Calculated properties

[MS-B86bl] ScMnTiSi2 [C2/m]: theoretical band gap = 0.00 eV
[HISS] CdI₂ [R-3m]: theoretical band gap = 3.47 eV [experiment: CdI2 (hexagonal): band gap = 3.47 eV]
[r2SCAN] B20 FeSi, pressurized to 4 GPa: theoretical band gap = 0.32 eV [experiment: FeSi (P213) at ambient pressure: band gap = 0.06 eV (electrical transport)]
[HSE06] Cs2ThCl6 [Fm-3m]: theoretical band gap = 6.62 eV
[HSE06] Sr2NiO4 [I4/mmm], spins alternating (101) planes: theoretical band gap = 0.00 eV
[r2SCAN] CsCl-type ScRu: theoretical band gap = 0.00 eV
[HSEsol] TeI₄ [I4₁/amd], +2.4% biaxial (001) strain at constant perpendicular cell length (remark: doubtful: the step to a band edge, which was taken from another method's bands, may not hold here): theoretical band gap = 2.57 eV
[HSE06] Mg₂ZrSnN₄ [P2/m]: theoretical band gap = 2.66 eV
[PBEsol] InSnAs [I4mm]: theoretical band gap = 0.00 eV
[HSE06] Li₃Sc₃Pd₂PtSi₃ [Imm2]: theoretical band gap = 1.06 eV
[GW (G₀W₀@r2SCAN)] CdHgZn₄Se₆ [P3m1]: theoretical band gap = 1.15 eV
[vdW-DF-C09] BiF₄ [P1]: theoretical band gap = 0.97 eV
[HSE06] Cr2TiNbN4 [P2/m], spins up-up-down: theoretical band gap = 0.00 eV
[mBEEF] HfTi2N3 [P21/m]: theoretical band gap = 0.00 eV
[PBEsol+DMFT] Fe₅CoNi [R3m]: theoretical band gap = 0.00 eV
[PBEsol] Hf₂VS₂Se₄ [P-3m1], uniaxially strained by -0.8% along [0001]: theoretical band gap = 0.00 eV
[PBEsol] Mn₃Fe₂Pt [P3m1] (remark: not the ground state; doubtful): theoretical band gap = 0.00 eV
[LDA] Si₂H₇NS [Cc], (001) biaxial strain, ε = +1.5%: theoretical band gap = 2.82 eV
[MGGAC] Sc4SiGeO10 [I-4m2]: theoretical band gap = 3.65 eV
[r2SCAN] BaSrAl₄S₈ [C222], +2% biaxial (100) strain at constant perpendicular cell length: theoretical band gap = 4.25 eV
[HSE06] Sc₃GaAl₃P₇ [R3m]: theoretical band gap = 1.85 eV
[HSE06+D3] CAsF₅N₂OSe₂ [P2₁/c], lattice parameters set to CAsF₅N₂OS₂ values: theoretical band gap = 3.26 eV
[M08-HX] CdIn₂GeAs₄ [I-42m]: theoretical band gap = 2.74 eV
[HSE06] Sr3Mg4La [P4/mmm], on the lattice of Ba3Mg4La: theoretical band gap = 0.00 eV
[evGW0@r2SCAN] YIn₅AlN₇ [R3m], (0001) biaxial strain, ε = +2%: theoretical band gap = 1.06 eV
[HSE06] FeNiAl₂ [P4/mmm]: theoretical band gap = 0.00 eV
[TPSS] Y₂ScAlO₆ [R-3]: theoretical band gap = 4.60 eV
[r2SCAN+rVV10] Ti₅Ru₆Al [Immm]: theoretical band gap = 0.00 eV
[PBEsol] AuAlS2 [I-42d]: theoretical band gap = 0.74 eV
[r2SCANh] YSc₂GaN₄ [P1], ordered Cm structure with 54% unlike-atom pairs: theoretical band gap = 1.70 eV
[LDA] InBi [P2/m], ordered P2/m structure with 42% unlike-atom pairs: theoretical band gap = 0.00 eV
[PBEsol] Ga₂SiSe [Cm]: theoretical band gap = 0.00 eV